DFT results

crystal  symmetry  system  method  remark  result  experiment
defect chalcopyrite zinc aluminum selenide  -  uniaxial [001] strain of -3%  PBE  -  minimum optical phonon frequency ω_min at the Γ point (imaginary modes negative) 80.56 cm⁻¹  -
ordered Sn₀.₂₅Si₀.₅Ge₀.₂₅O₂  C2, no. 5  uniaxial [010] strain of +3.6%  PET-OMat-S (machine-learned potential)  -  minimum optical phonon frequency ω_min at the Γ point (imaginary modes negative) 70.31 cm⁻¹  -
ordered Cs₀.₅K₀.₅Br₀.₅I₀.₅  P4mm, no. 99  (100) biaxial strain, ε = +2%  PBEsol  -  minimum optical phonon frequency ω_min at the Γ point (imaginary modes negative) 24.12 cm⁻¹; direction-averaged optical dielectric constant 2.683; static refractive index n(0) averaged over directions 1.638  -
AlBNAs  R3m, no. 160  (0001) biaxial strain, ε = -1.5%  PBEsol  -  minimum optical phonon frequency ω_min at the Γ point (imaginary modes negative) 151.9 cm⁻¹  -
LaYAl₂O₆  R32, no. 155  uniaxial [112̄0] strain of +1.2%  PBEsol  doubtful: the cells may differ in a second way, such as a distortion that only some of them made, so their differences needn't come from the stated change  minimum optical phonon frequency ω_min at the Γ point (imaginary modes negative) -91.72 cm⁻¹; direction-averaged optical dielectric constant 4.516  -
MgZnSc4O8  F-43m  -  SevenNet-0+D3(BJ) (machine-learned potential)  -  minimum optical phonon frequency ω_min at the Γ point (imaginary modes negative) 116.0 cm⁻¹  -
VTa₂CN₂  P3m1, no. 156  -  PET-MAD-S 1.6 (machine-learned potential)  -  minimum optical phonon frequency ω_min at the Γ point (imaginary modes negative) 111.8 cm⁻¹  -
CrFePd2P2  P-62m  -  PET-OMat-S (machine-learned potential)  -  minimum optical phonon frequency ω_min at the Γ point (imaginary modes negative) -38.53 cm⁻¹  -
4H-germanium  -  +5.4% shear, axes [11̄00] and [112̄0]  r²SCAN  -  minimum optical phonon frequency ω_min at the Γ point (imaginary modes negative) 50.10 cm⁻¹  -
Ti₃MoRuCo  P4mm, no. 99  -  MACE-MPA-0 (machine-learned potential)  -  minimum optical phonon frequency ω_min at the Γ point (imaginary modes negative) 82.93 cm⁻¹  -
HfSnO₄  Cmmm, no. 65  uniaxial [010] strain of -0.5%  PET-MAD-S 1.6 (machine-learned potential)  -  minimum optical phonon frequency ω_min at the Γ point (imaginary modes negative) 118.7 cm⁻¹  -
Sc2AlN3  R3  -  SevenNet-l3i5 (machine-learned potential)  -  minimum optical phonon frequency ω_min at the Γ point (imaginary modes negative) 146.2 cm⁻¹  -
ordered Hg₀.₂₅Cd₀.₇₅S₀.₅Se₀.₅  P3m1, no. 156  (0001) biaxial strain, ε∥ = +3%, ε⊥ = 0  SevenNet-l3i5+D3(BJ) (machine-learned potential)  -  minimum optical phonon frequency ω_min at the Γ point (imaginary modes negative) 24.88 cm⁻¹  -
wurtzite gallium(III) nitride  P6₃mc, no. 186  (0001) biaxial strain, ε∥ = +1.5%, ε⊥ = 0  GFN1-xTB (tight binding)  -  minimum optical phonon frequency ω_min at the Γ point (imaginary modes negative) 96.75 cm⁻¹  -
Ga2AlNAs2  I-4m2  -  LDA  -  minimum optical phonon frequency ω_min at the Γ point (imaginary modes negative) 72.02 cm⁻¹  -
PbAgOF  P4/nmm, no. 129  -  SevenNet-l3i5 (machine-learned potential)  -  minimum optical phonon frequency ω_min at the Γ point (imaginary modes negative) -132.6 cm⁻¹  -
PbGeSi₄N₈  I4̄, no. 82  -  GFN1-xTB (tight binding)  -  minimum optical phonon frequency ω_min at the Γ point (imaginary modes negative) 112.5 cm⁻¹  -
ordered Hf₀.₅Zr₀.₅SnS₄  P3m1, no. 156  -  PBE+D3(BJ)  -  minimum optical phonon frequency ω_min at the Γ point (imaginary modes negative) 15.86 cm⁻¹  -
BaSrHfTiO6  Pmmm  -  PBEsol  -  minimum optical phonon frequency ω_min at the Γ point (imaginary modes negative) -263.5 cm⁻¹  -
GePN₃  Amm2, no. 38  -  PBE  -  minimum optical phonon frequency ω_min at the Γ point (imaginary modes negative) -47.47 cm⁻¹  -
ordered PbSe₀.₅Te₀.₅  P4/mmm, no. 123  -  r²SCAN  -  minimum optical phonon frequency ω_min at the Γ point (imaginary modes negative) -49.17 cm⁻¹  -
alpha-TiNBr  Pmmn  -0.75% biaxial strain in the (001) plane  PBE+D3(BJ)  -  minimum optical phonon frequency ω_min at the Γ point (imaginary modes negative) 69.12 cm⁻¹  -
InAl2Bi3  P3m1  -  BLYP+D3  -  minimum optical phonon frequency ω_min at the Γ point (imaginary modes negative) 26.01 cm⁻¹  -
LaAl2BiO6  R32  -  MACE-MPA-0 (machine-learned potential)  -  minimum optical phonon frequency ω_min at the Γ point (imaginary modes negative) -104.5 cm⁻¹  -
ordered Mg₀.₅Cd₀.₂₅Zn₀.₂₅O  P3m1, no. 156  (112̄0) biaxial strain, ε = +2%  PBEsol  -  minimum optical phonon frequency ω_min at the Γ point (imaginary modes negative) 53.17 cm⁻¹  -
lutetium pyrosilicate (Lu₂Si₂O₇)  C2/m, no. 12  keeping the In₂Si₂O₇ lattice  PET-OMAD-S (machine-learned potential)  -  minimum optical phonon frequency ω_min at the Γ point (imaginary modes negative) 82.83 cm⁻¹  -
GeSe  -  sheet, -1% biaxial strain in its plane  LDA  -  minimum optical phonon frequency ω_min at the Γ point (imaginary modes negative) 76.27 cm⁻¹  -
CuInSe2  P-4m2  +1% biaxial strain in the (001) plane  WC  -  minimum optical phonon frequency ω_min at the Γ point (imaginary modes negative) 49.64 cm⁻¹  -
calcite-type cadmium carbonate  -  (0001) biaxial strain, ε = +4.5%  PBEsol  -  minimum optical phonon frequency ω_min at the Γ point (imaginary modes negative) 99.09 cm⁻¹; direction-averaged optical dielectric constant 3.495; static refractive index n(0) averaged over directions 1.869; optical anisotropy Δn (ne − no) -0.312  unstrained CdCO3 (R-3c): refractive index = 1.83 (at 589 nm, in the basal plane, tabulated mineral optical data)
fluorite-type PtSn₂  -  (001) biaxial strain, ε = -1.6%  PBEsol  -  minimum optical phonon frequency ω_min at the Γ point (imaginary modes negative) 133.8 cm⁻¹  -
Al₂NP  P3m1, no. 156  -  r²SCAN  -  minimum optical phonon frequency ω_min at the Γ point (imaginary modes negative) 88.46 cm⁻¹  -
SrSnTe₃  P6₃/mmc, no. 194  -  PBEsol  -  minimum optical phonon frequency ω_min at the Γ point (imaginary modes negative) -50.05 cm⁻¹  -